DFT results

In4AlN3As2 (space group Cm) was studied in TM, where its density of states within about 0.2 eV of the Fermi level equals 0.075 states/eV per atom.
Within PBEsol, Pt4In3Ge (space group I4/mmm) is found to have a density of states within about 0.2 eV of the Fermi level of 0.382 states/eV per atom.
TaMoSi2C4 (space group P3m1) was studied in PBEsol, where its density of states within about 0.2 eV of the Fermi level equals 0.402 states/eV per atom.
Within HSE12s, Zr4NiSi4 (space group C2/m) is found to have a density of states within about 0.2 eV of the Fermi level of 0.442 states/eV per atom.
ScMnGa (space group P4/nmm) was studied in r2SCAN, where its density of states within about 0.2 eV of the Fermi level equals 0.614 states/eV per atom, its spin polarisation near the Fermi level equals 1.78 % and its largest spin moment on one atom equals 3.793 μB.
ordered Pd2In0.5Ga2.5 (space group Cm) (+6.75% [010]/[100] shear strain) was studied in PBEsol, where its density of states within about 0.2 eV of the Fermi level equals 0.285 states/eV per atom, its energy relative to the unstrained cell equals 9.643 meV/atom and its shear stress equals 2.791 GPa.
Within AM05, rocksalt chromium monocarbide (-3% biaxial strain parallel to (001)) is found to have a density of states within about 0.2 eV of the Fermi level of 0.952 states/eV per atom, a mean Fermi velocity of 3.399 10⁵ m/s, a largest spin moment on one atom of 0.000 μB, an energy relative to the unstrained cell of 36.60 meV/atom and a mean in-plane stress, positive in tension of -27.65 GPa.
Within r2SCAN, CaNi2Ga (space group P63/mmc) is found to have a density of states within about 0.2 eV of the Fermi level of 0.604 states/eV per atom.
Within AM05, Hf2C (space group P-3m1) is found to have a density of states within about 0.2 eV of the Fermi level of 0.651 states/eV per atom, a mean Fermi velocity of 3.351 10⁵ m/s, a shear modulus (Hill average) of 69.61 GPa, a Young's modulus (Hill average) of 180.5 GPa, an elastic constant C11 of 335.1 GPa and an elastic constant C12 of 57.55 GPa.
B2 ruthenium monoaluminide (space group Pm-3m) was studied in PBEsol, where its density of states within about 0.2 eV of the Fermi level equals 0.774 states/eV per atom, its mean Fermi velocity equals 5.698 10⁵ m/s, its shear modulus (Hill average) equals 116.5 GPa, its Young's modulus (Hill average) equals 297.3 GPa, its elastic constant C11 equals 342.9 GPa and its elastic constant C12 equals 159.9 GPa. As measured, RuAl (Pm-3m) has a shear modulus of 106 GPa (polycrystal, experimental column of Table 8) and a Young's modulus of 267 GPa.
CoGaAl2 (space group Cmcm) ((010) in-plane biaxial strain of -3%, no out-of-plane cell relaxation) was studied in r2SCAN, where its density of states within about 0.2 eV of the Fermi level equals 0.316 states/eV per atom, its energy relative to the unstrained cell equals 22.00 meV/atom and its mean in-plane stress, positive in tension equals -9.245 GPa.
BaTaP2 (space group R-3m) was studied in PBEsol, where its density of states within about 0.2 eV of the Fermi level equals 0.545 states/eV per atom, its mean Fermi velocity equals 4.358 10⁵ m/s, its shear modulus (Hill average) equals 52.74 GPa, its Young's modulus (Hill average) equals 133.0 GPa, its elastic constant C11 equals 148.5 GPa and its elastic constant C12 equals 45.41 GPa.
Within rVV10, MnFe2Co4Pd2 (space group P3m1) is found to have a density of states within about 0.2 eV of the Fermi level of 1.314 states/eV per atom, a spin polarisation near the Fermi level of -34.55 % and a largest spin moment on one atom of 2.571 μB.
Within r2SCAN+SOC, ZrRhAgSn (space group F-43m) is found to have a density of states within about 0.2 eV of the Fermi level of 0.233 states/eV per atom.
V2Cr2Al5 (space group Immm) (-1% biaxial strain parallel to (001)) was studied in r2SCAN, where its density of states within about 0.2 eV of the Fermi level equals 0.521 states/eV per atom, its spin polarisation near the Fermi level equals -28.90 %, its largest spin moment on one atom equals 3.118 μB, its energy relative to the unstrained cell equals 7.771 meV/atom and its mean in-plane stress, positive in tension equals -2.731 GPa.
Within PBEsol, TiCr5Ga2 (space group P-4m2) (+3% axial strain along [100] at fixed cross-section) is found to have a density of states within about 0.2 eV of the Fermi level of 0.795 states/eV per atom, an energy relative to the unstrained cell of 11.53 meV/atom and a uniaxial stress, positive in tension of 9.978 GPa.
Within HISS, LaCoAs (space group I41md) is found to have a density of states within about 0.2 eV of the Fermi level of 0.384 states/eV per atom.
Within HSE06, NbMo5 (space group Cmmm) is found to have a density of states within about 0.2 eV of the Fermi level of 0.429 states/eV per atom, a shear modulus (Hill average) of 132.0 GPa, a Young's modulus (Hill average) of 340.6 GPa, a Poisson's ratio (Hill average) of 0.290, a longitudinal speed of sound in a polycrystal of 6.662 km/s and a transverse speed of sound in a polycrystal of 3.623 km/s.
Within optPBE-vdW, U2Ta (space group I4/mmm) is found to have a density of states within about 0.2 eV of the Fermi level of 2.385 states/eV per atom and a mean Fermi velocity of 1.997 10⁵ m/s.
InB2 (space group P6/mmm) was studied in LDA, where its density of states within about 0.2 eV of the Fermi level equals 0.242 states/eV per atom and its mean Fermi velocity equals 13.15 10⁵ m/s.
AgCu2Al3 (space group P-3m1) was studied in MVS, where its density of states within about 0.2 eV of the Fermi level equals 0.331 states/eV per atom.
Within r2SCAN, Ir2PdSi2 (space group P4/mbm) (at the lattice parameters of Co2PdSi2) is found to have a density of states within about 0.2 eV of the Fermi level of 0.263 states/eV per atom.
CoCu (space group P3m1) (at a pressure of 2 GPa) was studied in r2SCAN+rVV10, where its density of states within about 0.2 eV of the Fermi level equals 0.430 states/eV per atom, its mean Fermi velocity equals 5.926 10⁵ m/s, its spin polarisation near the Fermi level equals -37.90 % and its largest spin moment on one atom equals 1.795 μB.
ordered GaAs0.4Sb0.6 (space group R3m) (+1.5% biaxial strain parallel to (0001)) was studied in r2SCAN+D3(BJ), where its density of states within about 0.2 eV of the Fermi level equals 0.029 states/eV per atom.